We ran GGA-PBEsol on a neutral vacancy on the carbon sublattice (next to 3 Hf and 3 Nb) in Hf₂NbC₃ in P3̄m1 (24-atom supercell) and found that its density of states N(E) averaged over approximately EF ± 0.4 eV is 0.267 states/eV per atom.

We ran r²SCAN on a neutral vacancy on the oxygen sublattice (next to 1 Ir) in La₆IrO₁₂ in R3̄ (38-atom supercell) and found that its average outward movement of the atoms coordinating the defect site is 0.216 Å and its maximum displacement of a host atom from its unrelaxed position is 0.304 Å.

When a slab model of the (100) surface of strontium peroxide (thickness ~10 Å, Se replacing the outermost O atoms) is calculated with rMS-RPBEl, the E_vac − E_VBM is 5.08 eV.

We ran GGA-PBEsol on a neutral antimony antisite on the aluminum site (next to 4 As) in ordered Ga₀.₅Al₀.₅As₀.₅Sb₀.₅ in P4̄m2 (32-atom supercell) and found that its calculated E_LUMO − E_HOMO is 0.000 eV.

When the (101̄0) surface plane of MgCuAs in P6₃mc (film 7.1 angstroms in thickness) is calculated with BEEF-vdW (remark: doubtful: the gap is so narrow that the bands may be crossed or inverted), the calculated bandgap energy is 0.14 eV.

When K₃ScH₅F in P1 is calculated with evGW0@PBEsol, the calculated bandgap energy is 6.72 eV.

When a neutral Sb vacancy in Sr2SbBr in R-3m (28-atom cell, from the pure elements) is calculated with GGA-PBEsol (remark: doubtful), the formation enthalpy is 3.06 eV.

We ran HSE03 on the (110) surface plane of Y₃CoTe in P2₁/m (film 13.8 angstroms in thickness) (remark: doubtful: it includes the strain energy of another functional's geometry) and found that its specific surface energy is 1.09 J m⁻².

When YPtAg2 in I4/mmm is calculated with r²SCAN, the cell parameter a is 4.048 Å and the cell parameter along the c axis is 9.201 Å.

When the (110) surface plane of Tl₂HgBr₄ in C2/m (film 8.4 angstroms in thickness) is calculated with SCAN, the E_vac − E_VBM is 6.62 eV.

When the (11-20) surface of MgHgZn2S4 in R3m (7.8 Å film) is calculated with HSE, the calculated direct gap Eg,dir is 2.898 eV.

We ran LAK on a neutral As vacancy in B3P2As in P3m1 (24-atom cell) (remark: doubtful: the moment doesn't fit the electron count, so bands are partly filled on this k-mesh) and found that its calculated E_LUMO − E_HOMO is 0.000 eV.

When the (112̄0) surface plane of UPt₂Sn in P6₃/mmc (film 10.3 angstroms in thickness) is calculated with MACE-MPA-0 (machine-learned potential), the specific surface energy is 1.11 J m⁻².

We ran rVV10 on copper incorporated on the tin sublattice in 4H-tin disulfide in P6₃mc (1 in every 8 substituted) (remark: doubtful: the moment doesn't fit the electron count, so bands are partly filled on this k-mesh) and found that its calculated max. energy gap near EF is 0.221 eV and its calculated E_LUMO − E_HOMO is 0.000 eV. Experimentally, undoped SnS2 (4-layer polytype, P63mc) has a band gap of 2.22 eV (optical absorption).

We ran GGA-PBEsol on NbCu₂ in I4/mmm and found that its lowest zone-centre optic mode frequency (negative when imaginary) is 158.8 cm⁻¹.

We ran GGA-PBEsol on a neutral vacancy on the gallium sublattice (2-fold site) in BaCo₂Ga₉ in P6/mmm (24-atom supercell) and found that its density of states N(E) averaged over approximately EF ± 0.4 eV is 0.420 states/eV per atom.

When the (112̄0) surface plane of BaMgPdAl in R3m (film 4.5 angstroms in thickness) is calculated with r²SCAN, the specific surface energy is 0.77 J m⁻².

We ran SOGGA on the (110) surface plane of Hf₄C₃N in P4/mmm (film 6.9 angstroms in thickness) and found that its density of states N(E) averaged over approximately EF ± 0.2 eV is 0.184 states/eV per atom.

We ran GGA-PBEsol on vanadium incorporated on the gallium sublattice in Ti₂GaC MAX phase (1 in every 8 substituted) and found that its density of states N(E) averaged over approximately EF ± 0.4 eV is 0.517 states/eV per atom, its spin polarisation near the Fermi level is 7.11 %, its total spin moment per cell is 1.946 μ_B and its largest atomic spin magnetic moment is 1.409 μ_B.

When magnesium incorporated on the tellurium sublattice in h-gallium telluride (1 in every 16 substituted) is calculated with rVV10, the density of states N(E) averaged over approximately EF ± 0.4 eV is 0.149 states/eV per atom.

We ran WC on MgZn2-type KAg₂ and found that its density of states N(E) averaged over approximately EF ± 0.4 eV is 0.300 states/eV per atom.

We ran GGA-PBEsol on MgCu₂GeSe₄ in I4̄2m and found that its calculated E_LUMO − E_HOMO is 0.115 eV.

When NbFeNi2 in I4/mmm is calculated with HSEsol, the magnetic moment per atom is 0.61 μB per atom.

We ran BEEF-vdW on Ta4Se3S3 in Pm and found that its formation energy from the elements is -0.83 eV/atom.